lithium metasilicate (Li2SiO3) (space group Cmc21)
functional: DFT (r2SCAN)
volume: 9.8 Å³ per atom
lab value: volume 9.84 Å³/atom (diffraction)

ordered Si0.25Ge0.75 (space group P-4m2)
functional: SevenNet-l3i5 (machine-learned potential)
volume: 22.8 Å³ per atom